Calculated properties

compound & space group & case & theory & remark & result & measured \\
\hline
Ga2PAs & P-3m1 & on the lattice of Al2PAs & DFT-HSE06 & - & electronic density of states near the Fermi level (within about 0.4 eV) 0.240 states/eV per atom & - \\
AmOCl & P4/nmm & uniaxial [110] strain of +2.25% & AM05+U & - & largest on-site spin moment 6.115 μ_B & - \\
C5H6N2O5 & P-1 & ε_biax = +2.4% in the (001) plane & r²SCAN+D3(BJ) & doubtful & effective mass of electrons 6.37 mₑ & - \\
W3Pb & Pm-3n & - & DFT-PBEsol & - & VRH Poisson's ratio 0.333; polycrystalline longitudinal sound velocity 4.480 km s⁻¹; transverse wave speed cT in a polycrystalline solid 2.241 km s⁻¹; Debye characteristic temperature from elastic data 290.9 K & - \\
α-PbO2-type SnO2 & Pbcn & ε_biax = -1.5% in the (100) plane & DFT-r2SCAN & - & lattice parameter a 4.822 Å; unit-cell edge length b 5.667 Å; c 5.169 Å; ρ_calc 7.087 g/cm³; nearest-neighbor distance averaged over all atoms 2.029 Å; minimum distance from Sn to its nearest neighbors 2.029 Å & SnO2 (Pbcn): a = 4.714, b = 5.727, c = 5.214 Å (powder, X-ray diffraction, on the paper's own axes); unstrained SnO2 (phase not stated): density 6950 kg/m³ (tetragonal) \\
Ga5Sb2AsSe3 & Pmm2 & - & DFT-PBEsol & - & formation energy from the elements -0.32 eV atom⁻¹ & - \\
Cr3Pd7 & C2/m & no spin & DFT (LDA) & doubtful: it includes the strain energy of another functional's geometry & energy difference ΔE relative to the ferromagnetically initialised solution 60.51 meV per Cr atom & - \\
CsHgSbCl6 & P312 & - & G0W0+BSE & - & binding energy of the first direct exciton 1.296 eV; excitation energy of the lowest-lying bright excitonic state 3.618 eV; refractive index n at 589 nm with electron-hole interaction 1.849 & - \\
Ga3Al2N3As2 & Cm & - & DFT-r2SCAN & - & ρ_calc 5.079 g/cm³; nearest-neighbor distance averaged over all atoms 2.042 Å; lattice parameter a 18.05 Å; unit-cell edge length b 3.482 Å; c 4.906 Å; β angle of the conventional unit cell 105.1 degrees & - \\
KLaSn2O6 & P4/mmm & +2.4% strain along the [100] axis, no transverse cell relaxation & SCAN & - & E_strain 6.650 meV/atom; uniaxial stress σ (positive in tension) 6.745 GPa & - \\
IrNi2Cu2 & Imm2 & - & SCAN+rVV10 & doubtful: it includes the strain energy of another functional's geometry & formation energy from the elements 0.11 eV atom⁻¹ & - \\
C6H12Cl2HgN4S3 & P-1 & - & r²SCAN+rVV10 & doubtful & orientationally averaged effective hole mass (harmonic average) 4.491 mₑ & - \\
Mg2AuGaSe4 & I-42m & - & DFT-r2SCAN & - & theoretical minimum direct band gap 1.339 eV & - \\
ordered PbSe0.8Te0.2 & R3m & - & BEEF-vdW & - & effective mass of electrons 0.66 mₑ & - \\
NiAs-type TiTe & - & under 1.5 GPa pressure & DFT-r2SCAN & - & electronic density of states near the Fermi level (within about 0.2 eV) 0.708 states/eV per atom; average band velocity magnitude at EF 2.129 10⁵ m/s & - \\
PdCrO4 & Cmmm & spins parallel & rMS-RPBEl & - & magnetic moment 0.32 μB per atom & - \\